Calculated properties

Within HSEsol, calcium thioaluminate in I422 is found to have a calculated band gap of 4.44 eV. Experimentally, CaAl2S4 (Fddd) has a band gap of 4.63 eV (single crystal, 300 K, optical energy gap).
Fe2NiZnP in P4/mmm was studied in PBEsol+SOC (remark: not the ground state), where its magnetic moment equals 0.78 μB per atom.
Within PET-OMat-S (machine-learned potential), Sr$_{2}$PbB$_{3}$P$_{3}$O$_{15}$ in C2 (ε = +3% along [100], all other strain components zero) is found to have an energy relative to the unstrained cell of 4.457 meV/atom and a uniaxial stress, positive in tension of 3.716 GPa.
WV3S2Se6 in P3m1 was studied in DFT-LDA (remark: doubtful: it includes the strain energy of another functional's geometry), where its formation energy equals -0.76 eV per atom.
Within DFT (PBEsol), Sr$_{3}$AsClBr$_{2}$ in P4/mmm is found to have a bulk modulus of 33 GPa.
CoAsS in Pmn21 (started as Pmn21) was studied in DFT (PBEsol), where its volume equals 14.3 Å³ per atom. Experiment gives CoAsS (Pca21) a volume of 14.51 Å³/atom (diffraction).
MgVF6 in C2/m (-1% biaxial strain in the (100) plane) was studied in r2SCAN meta-GGA, where its largest spin moment on one atom equals 0.841 μB, its energy relative to the unstrained cell equals 0.796 meV/atom and its mean in-plane stress, positive in tension equals -1.001 GPa.
C$_{10}$H$_{6}$Ga$_{2}$F$_{4}$N$_{4}$ in C2/m (uniaxially strained by -1.5% along [001]) was studied in r²SCAN+rVV10 (remark: doubtful), where its hole mass (harmonic mean over directions) equals 2.138 m_e.